First-principles data

Mn$_{2}$Co$_{2}$N (#65) (+1% uniaxial strain along [100]) was studied in PBE, where its net magnetic moment equals 1.4 μB/atom.

Within PBEsol, Fe$_{3}$CoB$_{4}$ (#6) is found to have a net magnetic moment of 0.4 μB/atom.

Within PBE, K2CuFeH6 (P4/mmm) is found to have a net magnetic moment of 0.2 μB/atom.

Within r2SCAN, Ta$_{3}$CrO$_{8}$ (#71) is found to have a net magnetic moment of 0.2 μB/atom.

Mn$_{2}$FeAs$_{2}$O$_{8}$ (#14) was studied in r2SCAN, where its net magnetic moment equals 0.0 μB/atom.

Within PBE, W2CrO9 (Cmmm) (on the lattice of W2MoO9) is found to have a net magnetic moment of 0.0 μB/atom.

Within PBE, FeCo$_{2}$Sn$_{3}$ (#65) (-1% uniaxial strain along [100]) is found to have a net magnetic moment of 0.3 μB/atom.

Ba$_{2}$ZrRuO$_{6}$ (#225) (on the lattice of Ba2TiRuO6) was studied in HSE06, where its net magnetic moment equals 0.2 μB/atom.

Within LDA, ZrVS2Se2 (Pm) (-1% uniaxial strain along [001]) is found to have a net magnetic moment of 0.1 μB/atom.

Within PBE, RhCo$_{4}$Ni (#8) is found to have a net magnetic moment of 1.4 μB/atom.

GeCr$_{2}$O$_{4}$ (#24) was studied in r2SCAN, where its net magnetic moment equals 0.0 μB/atom.

CdMn3Te4 (P-3m1) was studied in LDA+SOC, where its net magnetic moment equals 0.6 μB/atom.

La2TiFeO6 (P4/mmm) was studied in optB88-vdW, where its net magnetic moment equals 0.3 μB/atom.

Within PBEsol, Fe$_{6}$PdSn$_{4}$ (#166) is found to have a net magnetic moment of 1.1 μB/atom.

Within WC, GdInN$_{2}$ (#166) is found to have a net magnetic moment of 1.8 μB/atom.

Within TPSS, B2 TiAu is found to have a net magnetic moment of 0.5 μB/atom.

Within PBE+U, VO (#166) is found to have a net magnetic moment of 0.0 μB/atom.

Within PBE, NdAlSi (I41md) (-1.5% biaxial strain in the (001) plane) is found to have a net magnetic moment of 1.2 μB/atom. In the lab, unstrained NdAlSi (noncentrosymmetric tetragonal I4_1md, I41md) shows a saturation moment per atom of 0.9667 μB (single crystal, in a saturating field, 2 K, magnetometry).

Fe (#139) was studied in PBEsol, where its net magnetic moment equals 0.0 μB/atom. Experiment gives Fe (bct, I4/mmm) a saturation moment per atom of 2.2 μB (40 K, 0.8 nm film on MgO(001), Au capped, polarised neutron reflection).

LaRu$_{3}$Pb$_{2}$ (#191) (at 3 GPa) was studied in vdW-DF2, where its net magnetic moment equals 0.0 μB/atom.

Fe3Ga3N4Cl4 (Imm2) was studied in PBE, where its net magnetic moment equals 0.8 μB/atom.

LiCuV2O6 (C2/c) was studied in r2SCAN, where its net magnetic moment equals 0.0 μB/atom.

Within RPBE, AuCoIn (#194) is found to have a net magnetic moment of 0.3 μB/atom.

Within HSE06, AlV2O4 (Fd-3m) (started as Imma) (remark: not the ground state) is found to have a net magnetic moment of 0.7 μB/atom.